CaPtF6 in R-3, rhombohedral / r²SCAN+rVV10 / calculated band gap E_g 3.23 eV
Ca2PtO4 in Pbam, orthorhombic, temperature: 300, grain: 20 / r2SCAN / κ_L along c at 300 K (r2SCAN-BTE) 29.96 W m-1 K-1
Zn2GeS4 in I-42m, tetragonal / a photodiode's simulation (drift-diffusion, with HSE06's gap and AMSET on r²SCAN's bands) (remark: for evenly absorbed light, since the calculation absorbs none) / photodiode cut-off frequency 9.05 GHz / saturation current density J_sat 3149.8 A/cm²
NaLa3Te4 in I4/mmm, tetragonal / r²SCAN+rVV10, with independent particles / k (film, λ = 365 nm) 0.86 / refractive index n of the film at 365 nm 3.10
HfTiN2 in R-3m, rhombohedral / r2SCAN / D_calc 9.96 g/cm³ / ΔE vs. competing phases 40 meV per atom / cohesive energy per atom 7.07 eV per atom / N(E_F) 0.39 per eV per atom
ZnGa2GeN4 in I-42m / HSE06 / calculated band gap E_g 3.00 eV; vs measured: ZnGa2GeN4 (alloy, P63mc): band gap = 3.02 eV
TmHgO in P4/nmm, tetragonal / r2SCAN (remark: 4f moments left out) / magnetic moment per atom 0.00 Bohr magnetons per atom
Y3GaO6 in Cmc21, orthorhombic / Boltzmann equation in the hybrid HSE06 / ratio of coherences' conductivity κ_C to total lattice thermal conductivity at 300 K (Boltzmann equation, HSE06) 9.60 % / highest-to-lowest directional ratio of lattice thermal conductivity κ_l at 300 K obtained by solving the BTE with HSE06 1.78 / lowest directional lattice thermal conductivity at 300 K from the Boltzmann transport equation with HSE06 3.51 W m-1 K-1 / HSE06-BTE average phonon linewidth normalized by frequency at 300 K 2.00 % / mean phonon thermal conductivity at 300 K from Boltzmann transport with the HSE06 hybrid functional 4.80 W m-1 K-1 / average lattice thermal conductivity at 300 K for a grain size of 20 nm (HSE06) 2.22 W m-1 K-1
Tm4S3 in R-3m, rhombohedral / r²SCAN+rVV10 (remark: 4f moments left out) / magnetic moment per atom 0.00 Bohr magnetons per atom
KCuZrSe3 in Cmcm, orthorhombic / HSE06 / calculated band gap E_g 1.01 eV; vs measured: band gap = 0.9 eV (powder, diffuse reflectance)
ScVO2(SeO3)2 in P21/c, monoclinic / HSE06 / calculated E_g^dir 4.07 eV / D_calc 3.54 g/cm³ / ΔE vs. competing phases 7 meV per atom; vs measured: density = 3.647 g/cm³ (β, calculated from X-ray cell)
Sc2AlSi2 in P4/mbm, tetragonal, (2 2 1)-oriented surface / r²SCAN+rVV10 / specific surface energy 1.63 J/m2
Li2HgSiTe4 in I-42m / AMSET without the carriers' screening of phonons (r²SCAN's bands fitted to HSE06's, with spin-orbit coupling) / AMSET-predicted Seebeck coefficient α at 900 K for 10¹⁹ cm⁻³ electron doping -328 μV K⁻¹ / Fröhlich scattering rate for electrons in the pristine material at 900 K 187.4 per ps / POP share of the total electron scattering rate at 900 K (pure crystal) 89 %
SrNi2Ge in P63/mmc, hexagonal, (11-24)-oriented surface, no spin / r2SCAN / specific surface energy 1.17 J/m2
BaSnSb2 in I4/mcm, (100) surface / r²SCAN+rVV10 / work function 4.53 eV
Li4MgGa in P6/mmm / phonons alone in r²SCAN, at 300 K / r2SCAN electron mean free path at 300 K 8.6 nm
ZnBe3Te4 in I-42m, tetragonal, temperature: 600, bands: hse06, carriers: electrons, doping: 19 / perturbation theory (r²SCAN) / electronic dielectric constant supplied to AMSET 7.2
Cs3Sn2I7 in I4/mmm, tetragonal / r²SCAN+rVV10, averaged at 300 K / ⟨m_h*⟩ 0.13 m_0
rock-salt MgS in Fm-3m, cubic / r2SCAN / lattice thermal conductivity κ_a at 300 K from r2SCAN BTE calculations 17.00 W m-1 K-1 / component of the lattice thermal conductivity tensor along b at 300 K (DFT-r2SCAN, BTE) 17.00 W m-1 K-1 / κ_L along c at 300 K (r2SCAN-BTE) 17.00 W m-1 K-1 / r2SCAN BTE mean free path Λ_50 at 50% thermal conductivity accumulation at 300 K 18.1 nm / lattice contribution to the thermal conductivity at 300 K (directional average, single isotope per element, r2SCAN + BTE) 17.92 W m-1 K-1 / τ_4ph⁻¹/τ_tot⁻¹ for heat-carrying modes (r2SCAN-BTE, T = 300 K) 20.9 %
SrGe2 in P-3m1, trigonal / r2SCAN / ρ_ph(300 K) along the best-conducting direction (r2SCAN, SOC-corrected where applicable) 44.54 uOhm cm
Hf2(CN2)N2 in P-3m1, trigonal / HSE06 / calculated E_g^dir 3.87 eV
RhSnS in P21/c, monoclinic / r²SCAN+rVV10 / B_0 131 GPa
LiMgGe in C2/c, monoclinic, no spin / r2SCAN / E_f -0.34 eV per atom
Sc3Cu2Ga in P-3m1, (12-34) surface / r2SCAN / work function 3.49 eV
LiLa2SbO6 in P21/c, monoclinic / HSE06, of the electrons alone, at long wavelengths / double refraction 0.035 / index of refraction 1.972
Sr2ZnOsO6 double perovskite / r2SCAN / magnetic moment per atom 0.20 Bohr magnetons per atom
half-Heusler TiPdSn in F-43m, cubic, (1 0 0)-oriented surface / r2SCAN / specific surface energy 1.69 J/m2
Cd3BeSe4 in P-43m / DD-RSH-CAM with spin-orbit coupling / calculated DD-RSH-CAM direct–fundamental gap difference E_g,dir − E_g 0.00 eV
Te2Se3Br in P-1, triclinic / HSE06 / calculated band gap E_g 1.20 eV
Sc2ZrTe4 in C2/m / r²SCAN, quasi-harmonic to first order / mean linear thermal expansion coefficient at 300 K from r2SCAN 11.7 ppm/K / r2SCAN average linear TEC in the range 300–1000 K 12.1 ppm/K / average Grüneisen parameter at 300 K (r2SCAN) 1.268 / constant-volume thermal pressure coefficient at 300 K from the r2SCAN functional 1.77 MPa/K
AgCd2GaS4 in Pmn21, (110) surface / r2SCAN / VBM depth below vacuum 6.03 eV
BaCdOS in Cmcm, orthorhombic / HSE06 / calculated E_g^dir 2.78 eV / calculated E_g^SOC 2.78 eV / D_calc 5.68 g/cm³ / ΔE vs. competing phases 91 meV per atom